When hexagonal NaLi2Sb [P6_3mc, #186] is calculated with MACE-MPA-0+D3(BJ) (machine-learned potential), the compression modulus is 32 GPa. When Bi substituting for Pd in Ag2PdO2 [C2/m] (1 in 7) is calculated with GGA-PBEsol, the calculated gap between the highest occupied and lowest unoccupied levels is 0.000 eV. When the MoPt2-type VPt2 (001) surface (film thickness 4.2 Å) is calculated with MEAM (force field), the surface formation energy is 2.9 J/m2. We ran GGA-PBE on the orthorhombic Ta2O5 (010) surface [Pmmn, #59] (film thickness 19.5 Å) (remark: doubtful: it includes the strain energy of another functional's geometry) and found that its surface formation energy is 0.6 J/m2. When the rhombohedral Ga2Al2SbAs3 (11-20) surface [R3m, #160] (film thickness 10.4 Å) is calculated with PBE0, the calculated band gap is 1.8 eV. We ran GGA-PBEsol on orthorhombic Ag5PS4Cl2 [Amm2, #38] and found that its mean atomic volume is 21 Å^3/atom. When it is measured, the volume is 21.53 Å³/atom (diffraction). We ran DFT-LDA on the orthorhombic WMoSi4 (100) surface [Cmmm, #65] (film thickness 6.7 Å) and found that its surface formation energy is 2.6 J/m2. We ran GGA-PBE on RhCo2 [P-3m1] and found that its lowest optical phonon frequency at Γ (imaginary shown as negative) is 103.5 cm⁻¹. We ran DFT-LDA on the hexagonal TiMoSi2 (010) surface [P-6m2, #187] (film thickness 5.8 Å) (remark: doubtful: it includes the strain energy of another functional's geometry) and found that its surface formation energy is 2.3 J/m2. We ran GGA-PBE on a neutral Bi-site vacancy (VBi) in cubic Pt3Bi2S2 [I2_13, #199] (28-atom simulation cell) and found that its average displacement of first-nearest-neighbor atoms away from the defect site is 0.383 Å and its maximum host-atom displacement is 0.389 Å. We ran GGA-PBEsol on a (11-20) film of TaN (about 10 Å thick) and found that its average DOS within approximately ±0.2 eV of the Fermi level is 0.433 states/eV per atom. We ran GGA-PBE on the rhombohedral LiBiO3 (11-20) surface [R-3c, #167] (film thickness 10.9 Å) and found that its EA is 7.2 eV. We ran PBE+D3 on a sheet of Sb4S3Te3 (remark: doubtful) and found that its EA is 5.1 eV. We ran DFT-LDA on a sheet of monoclinic TiSnSe4 [P2_1/m, #11] (2L) and found that its EA is 5.7 eV. When the orthorhombic InI (010) surface [Cmcm, #63] (film thickness 12.5 Å) is calculated with PBE0@PBE, the calculated direct band gap is 2.606 eV. We ran PBE0@PBE on the orthorhombic Pb3SSe2 (010) surface [Immm, #71] (film thickness 12.1 Å) and found that its calculated direct band gap is 2.399 eV. We ran r²SCAN on orthorhombic AuGa [Pnma, #62] and found that its average DOS within approximately ±0.2 eV of the Fermi level is 0.243 states/eV per atom. We ran GGA-PBEsol on the orthorhombic HfTi4N5 (001) surface [Immm, #71] (film thickness 22.7 Å) and found that its avg. NN distance rNN is 2.079 Å, its distance between the top and bottom atomic planes of the slab is 21.12 Å and its shortest interatomic distance is 1.986 Å. We ran PBE0 on rhombohedral SnSi3 [R3m, #160] ((0001) biaxial strain ε = +3% (a {111} plane of the underlying cubic structure)) and found that its calculated widest DOS gap near the Fermi level EF is 1.163 eV and its calculated gap between the highest occupied and lowest unoccupied levels is 1.163 eV. When orthorhombic TiWSi4 [F222, #22] is calculated with vdW-DF2, the average DOS within approximately ±0.2 eV of the Fermi level is 0.328 states/eV per atom. We ran optB88-vdW on fcc Pd and found that its average DOS within approximately ±0.2 eV of the Fermi level is 2.080 states/eV per atom and its average vF is 2.981 10⁵ m/s. When the (001) surface of rock-salt NbC [Fm-3m] (9.0 Å film) is calculated with GGA-PBEsol (remark: doubtful: it includes the strain energy of another functional's geometry), the surface formation energy is 1.7 J/m2. As measured, NbC (Fm-3m) has a mean surface energy of 2.35 J/m². When a (110) film of YPtCd (about 8 Å thick, with Mg for the outermost Cd) is calculated with GGA-PBEsol, the avg. NN distance rNN is 2.848 Å, the height difference Δz between the highest and lowest atoms is 5.244 Å and the nearest-neighbour distance from a substitution site to the rest of the slab is 2.906 Å. We ran PBE0@PBE on the rock-salt ZnO (001) surface [Fm-3m, #225] (film thickness 6.4 Å) and found that its calculated band gap is 3.2 eV. When bulk ZnO (phase not stated) is measured, the band gap is 3.37 eV (direct, bulk, approximate). We ran r²SCAN on the NaCl-type CaSe (110) surface (film thickness 8.3 Å) and found that its avg. NN distance rNN is 2.858 Å, its distance between the top and bottom atomic planes of the slab is 6.393 Å and its shortest interatomic distance is 2.831 Å. We ran GGA-PBE on the tetragonal HfO2 (100) surface [P4_2/nmc, #137] (film thickness 3.6 Å) and found that its valence band maximum below the vacuum level is 6.2 eV. When wurtzite CdS [P63mc] is calculated with HSE06@PBE, the calculated direct band gap is 1.969 eV. When CdS (P63mc) is measured, the band gap is 2.42 eV (bulk). We ran GGA-PBEsol on a neutral Zn-site vacancy (VZn) in alpha-PbO2-type ZnF2 (supercell size: 24 atoms, chemical potential limit: F-rich) and found that its defect formation enthalpy ΔHf is 0.7 eV. When a neutral O vacancy (next to 1 Ge, 1 Si and 1 Sn) in SnGe2SiO8 [Cmmm] (24-atom cell, from the pure elements) is calculated with r²SCAN, the defect formation enthalpy ΔHf is 4.9 eV. We ran GGA-PBE on the (100) surface of VMnP [P4/nmm] (6.9 Å film) (remark: doubtful) and found that its work function φ is 4.3 eV. We ran DFT-LDA on the rhombohedral MgGeN2 (11-20) surface [R3m, #160] (film thickness 6.4 Å) and found that its valence band maximum below the vacuum level is 5.3 eV. When orthorhombic SnSiO4 [Cmmm, #65] is calculated with r2SCAN+D3(BJ), the calculated direct band gap is 2.897 eV.